First-principles data

Cu2ZnAsS4 (I-42m) by DFT-HSE06 → E$_f$ -0.34 eV per atom
monoclinic ZnPt$_2$Si$_2$ (C2/m) by r2SCAN+SOC → E$_f$ -0.52 eV per atom
tetragonal MgAg$_2$SnTe$_4$ (I$\bar{4}$2m) by MS0 (remark: doubtful: it includes the strain energy of another functional's geometry) → E$_f$ -0.35 eV per atom
rhombohedral magnesium diiodide (R$\bar{3}$m) by DFT (LDA) → E$_f$ -1.57 eV per atom [measured: MgI2 (P-3m1): formation enthalpy = -368.5 kJ/mol (powder, 298 K, solution calorimetry)]
orthorhombic In$_2$SeBrCl$_3$ (Fmm2) by SCAN+rVV10 → E$_f$ -0.68 eV per atom
AgIr2Cu (P4/mmm) by PET-OMat-S (machine-learned potential) → E$_f$ 0.41 eV per atom
Al5PAs2Sb2 (Imm2) by DFT-PBEsol → E$_f$ -0.31 eV per atom
orthorhombic PbCdSn$_2$Se$_4$ (Pmmm) by N12 → E$_f$ -0.40 eV per atom